First-principles data

Crystal & Symmetry & Case & Method & Atomic volume [A^3/atom] & observed \\
\hline
WS$_{3}$ & Pm-3m & - & DFT (LDA) & 24.4 & - \\
R8 Si & - & - & PET-MAD-S 1.6 (machine-learned potential) & 18.2 & Si (Fd-3m): volume 20.02 Å³/atom (diffraction) \\
ordered GaAs$_{0.5}$Sb$_{0.5}$ & P3m1 & +3% biaxial strain in the (0001) plane & PBE+D3(BJ) & 27.1 & - \\
PtSeTe & P3m1 & +2.4% uniaxial strain along [11-20] & DFT-PBE & 24.2 & - \\